Experimentally, HfO2 (P21/c) has a = 5.117, b = 5.175, c = 5.291 Å (on the paper's own axes) and a density of 10.108 g/cm³ (monoclinic, baddeleyite type, 298 K, X-ray density). At the DFT (r2SCAN) level, monoclinic hafnium oxide shows a lattice constant a of 5.093 Å, a lattice constant b of 5.159 Å, a lattice constant c of 5.269 Å, a density of 10.24 g/cm³, a β of the conventional cell of 99.48 ° and a longest distance from O to its first shell of neighbours of 2.237 Å.